DFT results

formula	symmetry	measured	theory	theoretical band gap Eg [eV]
monoclinic NiZn2O4	C2/m, no. 12	-	DFT-HSE06	1.53
SrCa(O2)2	C2	-	DFT-r2SCAN	3.65
ScAl3N4	Cm	-	DFT-r2SCAN	4.26
Rb8PdI6	Pm-3m	-	DFT-HSE06	1.22
monoclinic Al2AgPSeS	C2, no. 5	-	DFT-HSE06	2.73
monoclinic Y2Te3	C2/m, no. 12	-	DFT-HSE06	1.39
NaAlO2	Pnma	-	DD-RSH-CAM	8.05
monoclinic MnMg3O5	C2/m, no. 12	-	DFT-HSE06	4.07
tetragonal Li2RbCs2Te2	P4/nmm, no. 129	-	DFT-HSE06	0.00
L12 LaPd3	Pm-3m	band gap = 0 eV (a metal, no gap)	DFT-r2SCAN	0.00
monoclinic BeSrF4	P21/c, no. 14	-	DFT-r2SCAN	8.64
trigonal Hf2ScBi6Rb7O18	P-31m, no. 162	-	DFT-r2SCAN	3.24
tetragonal Pd2NiTa	I4/mmm, no. 139	-	DFT-r2SCAN	0.00
ZnSiN2	I-42d	-	DD-RSH-CAM with spin-orbit coupling	5.35
tetragonal AcNaOTe	P4/nmm, no. 129	-	DFT-HSE06	3.19
triclinic BiYCaSrO6	P-1, no. 2	-	DFT-r2SCAN	2.75
CsY6Ni4Bi5Te2	R-3m	-	r2SCAN+rVV10	0.00
tetragonal SnPdSrSe2S2	P4/nbm, no. 125	-	an optimally tuned hybrid with spin-orbit coupling	2.34
tetragonal Ru18Ni2Ti9B8	P4/mbm, no. 127	-	DFT-r2SCAN	0.00
trigonal AlSrNaH2F4	P321, no. 150	-	DFT-HSE06	4.80
triclinic GaCd5Li7Ge3O16	P1, no. 1	-	DD-r2SCANH with spin-orbit coupling	4.68
monoclinic Al5AgTe2Se6	P2, no. 3	-	r2SCAN+rVV10	1.72
rhombohedral Hf3NaN4	R-3m, no. 166	-	DFT-r2SCAN	0.00
orthorhombic BiSrO2Cl	Cmcm, no. 63	band gap = 3.5 eV (powder)	DFT-HSE06	4.51
orthorhombic IrYTe4	Pnma, no. 62	-	DFT-HSE06	0.54
Cu2HfI6	P-3	-	r2SCAN+rVV10	1.41
tetragonal Ti3Bi4O12	-	Ti3Bi4O12 (orthorhombic layered perovskite (Aurivillius), Aea2): band gap = 3.33 eV (powder, UV-vis diffuse reflectance spectroscopy)	DFT-r2SCAN	1.98
CaW4Ru45Os6	P3m1	-	DFT-r2SCAN	0.00
monoclinic Zn3HgSe2S2	C2, no. 5	-	DFT-r2SCAN	1.37
Fe2Co2GaBi	P-6	-	DFT-r2SCAN	0.00
Rb6K2Na3InAl4F24	R3m	-	DFT-HSE06	6.32
orthorhombic Zn6IrRu	Cmcm, no. 63	-	DFT-r2SCAN	0.00